First-principles data

LDA run on Sn₂Sb₂Te₃S₂ in Cm, monoclinic, ε_biax = -3% in the (100) plane (remark: doubtful) finished: strain energy = 20.08 meV/atom
r²SCAN run on Ga₄SbAs₃ in Cmc2₁, orthorhombic finished: energy relative to the P63mc ordering = 3.079 meV/atom
AM05 run on Ag₃Rh₅ in Pmm2, orthorhombic, using the Co₅Ag₃ cell parameters finished: density of electronic states g(E) within roughly 0.2 eV on either side of the Fermi level = 1.238 states/eV per atom
PBEsol run on ZrMg₂SiO₆ in R3, rhombohedral finished: bulk modulus = 202 GPa
OFR2 run on FeW₂B₂ in P4/mbm, tetragonal finished: total magnetic moment per atom = 0.4 μB per atom
PBEsol run on Cu3AsS2Se2 in Fmm2, +0.8% biaxial strain in the (100) plane finished: density of electronic states g(E) within roughly 0.2 eV on either side of the Fermi level = 0.290 states/eV per atom, strain energy = 0.914 meV/atom, average in-plane normal stress (+ tensile, − compressive) = 0.991 GPa
mBEEF run on body-centered cubic tin finished: average volume per atom = 26 Å³/atom [measured: Sn (I41/amd): volume 27.05 Å³/atom (diffraction)]
PBEsol run on FeAlPb in I4mm (remark: without LO-TO splitting) finished: highest Γ-point phonon frequency = 282 cm-1
r²SCAN run on MnFe3 in P63/mmc (remark: doubtful) finished: average volume per atom = 13 Å³/atom
GW (G0W0 from PBEsol) run on zinc silicon phosphide in Aem2, orthorhombic finished: theoretical smallest direct gap = 0.875 eV [measured: ZnSiP2 (I-42d): smallest direct gap 3.03 eV (80 K, thermoreflection)]
r²SCAN run on rock-salt YN in Fm-3m, +0.75% uniaxial strain along [001] finished: average volume per atom = 15 Å³/atom [measured: unstrained YN (Fm-3m): volume 14.50 Å³/atom (diffraction)]
HSE06+D3 run on C₆H₁₁AuCl₂S₃ in P2₁2₁2₁, orthorhombic, uniaxial strain ε = -1% along [001] finished: theoretical smallest direct gap = 4.703 eV, hole effective mass mh* harmonically averaged over directions = 4.781 m₀
HSE06+D3(BJ) run on C₄H₇I₂NS₂ in Cc, monoclinic, under an applied pressure of 2.5 GPa finished: average volume per atom = 13 Å³/atom [measured: C4H7I2NS2 (Cc) at ambient pressure: volume 15.58 Å³/atom (293 K, diffraction)]
rev-vdW-DF2 run on Sn₃S₂Se₄ in P3m1, trigonal finished: hole effective mass mh* harmonically averaged over directions = 0.634 m₀
r²SCAN run on Mo₂TiSiN₂ in P4mm, tetragonal, using the CrMo₂SiN₂ cell parameters finished: average distance from each atom to its closest neighbor = 2.161 angstrom, mean radius of the first coordination shell around the titanium site = 2.198 angstrom
GW (G0W0 from r²SCAN) run on HfRb₄Te₄ in I4̄2m, tetragonal finished: theoretical electronic band gap = 3.8 eV